Cs2MgH4 (Pnma): calculated and measured properties

Volume
- lab: 23.59 Å³/atom (diffraction)
- calculated, DFT-r2SCAN: 23.28 Å³/atom
- calculated, r2SCAN+rVV10: 22.5 Å³/atom